Computed values

trigonal ordered TiS0.5SeTe0.5 [P3m1, no. 156], +1.5% biaxial strain parallel to (0001) | DFT-LDA (remark: doubtful) | density of states within about 0.2 eV of the Fermi energy 0.532 states/eV per atom
tetragonal intermetallic TiNbAl6 [P4/mmm, no. 123] | DFT (PBEsol) | density of states within about 0.2 eV of the Fermi energy 0.294 states/eV per atom
WTiSe3Te, sheet | DFT (PBE) | density of states within about 0.2 eV of the Fermi energy 0.561 states/eV per atom
hexagonal TaSi2 | r²SCAN+rVV10 | density of states within about 0.2 eV of the Fermi energy 0.316 states/eV per atom | VRH shear modulus G 158.8 GPa | VRH Young's modulus 376.5 GPa | E − E(MoSi2-type) -81.00 meV/atom | Poisson's ratio (Voigt–Reuss–Hill average) 0.185 | longitudinal acoustic velocity (polycrystalline average) 6.709 km s⁻¹; vs experimental value: shear modulus = 151 GPa (295 K, resonant ultrasound spectroscopy), Young's modulus = 359 GPa (295 K, resonant ultrasound spectroscopy), Poisson's ratio = 0.19 (295 K, resonant ultrasound)